C10H10F2N6O6 (P21/c): calculated and measured properties

### Volume
| source | value | notes |
|---|---|---|
| r2SCAN+rVV10 | 8.89 Å³/atom | calculated |
| measured | 9.26 Å³/atom | 100 K, diffraction |